Calculated properties

According to PBEsol, ZrTi2C3 in Immm has an average volume per atom of 11 Å3/atom.
According to EAM (force field), Co₂Pd₂Ni₃ in Imm2, orthorhombic has an average volume per atom of 12 Å3/atom.
According to r2SCAN, In5C3N in P63mc has an average volume per atom of 17 Å3/atom.
Experiment gives Ag (Fm-3m) at ambient pressure a volume of 17.06 Å³/atom (diffraction). At the PBEsol level, body-centered cubic Ag (at 7.5 GPa) shows an average volume per atom of 16 Å3/atom.
In experiments on unstrained Nb4O5 (P42/nmc), the volume is 11.83 Å³/atom (diffraction). According to PBEsol, Nb₄O₅ in P4₂/nmc, tetragonal (biaxial ε∥ = +1.2%, (100) plane) has an average volume per atom of 12 Å3/atom.
According to PET-OMat-S (machine-learned potential), Sc₆CuTeSe in P6̄2m, hexagonal has an average volume per atom of 21 Å3/atom.
According to HSE06, Na₆H₄ClF in C2/m, monoclinic has an average volume per atom of 15 Å3/atom.
At the EAM (force field) level, Ni₄Pt₄Cu in I4/mmm, tetragonal (biaxial ε∥ = +3%, (110) plane) shows an average volume per atom of 13 Å3/atom.
According to HSE12+SOC, Au₂Cu₃NiSn₂ in Amm2, orthorhombic has an average volume per atom of 16 Å3/atom.
At the PBEsol level, Ag2PbSSe2 in Cmc21 shows an average volume per atom of 27 Å3/atom.
At the Stillinger-Weber (force field) level, ordered Cd₀.₈Zn₀.₂S₀.₈Se₀.₂ in R3m, rhombohedral shows an average volume per atom of 24 Å3/atom.
According to r2SCAN, Ti₅CuNi₂ in P4₂/mmc, tetragonal has an average volume per atom of 14 Å3/atom.